Computed values

PET-OMAD-S (machine-learned potential) gives tetragonal GaGeIn₈La₆ [I4/m] a mean atomic volume of 27 A^3/atom. LDA gives trigonal Ge₃SSeTe [P3m1] a mean atomic volume of 22 A^3/atom. MACE-MPA-0 (machine-learned potential) predicts that tetragonal CoNiSi₄ [P4/mmm] has a mean atomic volume of 13 A^3/atom. r²SCAN gives tetragonal ordered SrSe₀.₅S₀.₅ [P4/mmm] a mean atomic volume of 29 A^3/atom. GGA-PBE gives tetragonal ordered AlAs₀.₅Sb₀.₅ [P4̄m2] a mean atomic volume of 27 A^3/atom. MEAM (force field) predicts that L12 Ni3Mn [Pm-3m] has a mean atomic volume of 11 A^3/atom. In the lab, it shows a volume of 11.60 Å³/atom (diffraction). PBE+D3(BJ) gives CuAu-ordered GaSb₀.₅As₀.₅ [P4̄m2] a mean atomic volume of 26 A^3/atom. GGA-PBE predicts that Rb3Bi [P63/mmc] has a mean atomic volume of 54 A^3/atom. GGA-PBE gives hcp Ag a mean atomic volume of 18 A^3/atom. Experiment gives it a volume of 17.81 Å³/atom (diffraction). PET-MAD-S 1.6 (machine-learned potential) predicts that monoclinic Cu₂Zn [C2/m] has a mean atomic volume of 12 A^3/atom. GFN1-xTB (tight binding) gives orthorhombic ordered Al₀.₅Ga₀.₅P₀.₇₅As₀.₂₅ [Amm2] a mean atomic volume of 22 A^3/atom. GGA-PBEsol predicts that KCoMnAs2 [I-4m2] has a mean atomic volume of 19 A^3/atom. GGA-PBEsol predicts that monoclinic AlGaIn₃N₆Sc [Cm] has a mean atomic volume of 14 A^3/atom. WC predicts that trigonal AuS₂Y [P3m1] has a mean atomic volume of 24 A^3/atom. r2SCAN+D3(BJ) predicts that triclinic ordered Al₀.₂₅In₀.₇₅Se [P1] has a mean atomic volume of 26 A^3/atom. GGA-PBEsol predicts that HfZrO4 [Pc] has a mean atomic volume of 11 A^3/atom.